Computed values

GeIr2Se3 (No. 148), nonmagnetic calculation by r²SCAN+rVV10 -> energy of formation -0.30 eV per atom
Mg2CoH6 (Fm-3m) by r2SCAN -> energy of formation -0.24 eV per atom
MgGa2S4 (R-3m) by r²SCAN+rVV10 -> energy of formation -1.08 eV per atom
Ca3Y6Cu5Si5 (No. 38) by r2SCAN -> energy of formation -0.54 eV per atom
Cs2AgPdCl5 (No. 123) by HSE06 -> energy of formation -1.36 eV per atom
La3Co (No. 71) by r²SCAN+rVV10 -> energy of formation 0.05 eV per atom
Y4C4I3Br (No. 8) by r²SCAN+rVV10 -> energy of formation -1.12 eV per atom
SrLuTcH6 (No. 216) by r2SCAN -> energy of formation -0.59 eV per atom
CaTaN2 (No. 194) by r2SCAN -> energy of formation -1.41 eV per atom [measured: CaTaN2 (R-3m): formation enthalpy -643.7 kJ/mol, or -1.668 eV/atom (powder, high-temperature oxide melt drop solution calorimetry)]
Ba3Sc2H2O5 (No. 139) by r²SCAN+rVV10 -> energy of formation -2.74 eV per atom
InBr (No. 129) by optB86b-vdW -> energy of formation -0.67 eV per atom [measured: InBr (Cmcm): formation enthalpy -173.6 kJ/mol, or -0.8996 eV/atom (298 K)]
InGa (P4/mmm), no spin by r2SCAN -> energy of formation 0.11 eV per atom